Simulation summary

Formula & Symmetry & Case & experimental value & Method & Result \\
\hline
Ba2LaNbO6 & #148 & +1.6% (0001) biaxial strain & unstrained Ba2LaNbO6 (C2/m): volume 16.10 Å³/atom (diffraction) & DFT (r2SCAN) & average volume per atom 16.5 Å³ per atom \\
LiAuF4 & #140 & - & - & hybrid DFT (HSE06) & theoretical minimum direct band gap 4.201 eV \\
kesterite-type Cu2ZnSnSe4 & - & +2% (001) biaxial strain, out-of-plane dimension fixed & unstrained Cu2ZnSnSe4 (tetragonal (kesterite or stannite), I-4): band gap 0.93 eV (300 K, spectroscopic ellipsometry) & hybrid DFT (HSE06) & theoretical E_gap 0.66 eV \\
rutile-type RuO2 & - & - & - & HISS & lowest Γ-point phonon frequency excluding acoustic modes (imaginary reported as negative) 206.5 cm^-1 \\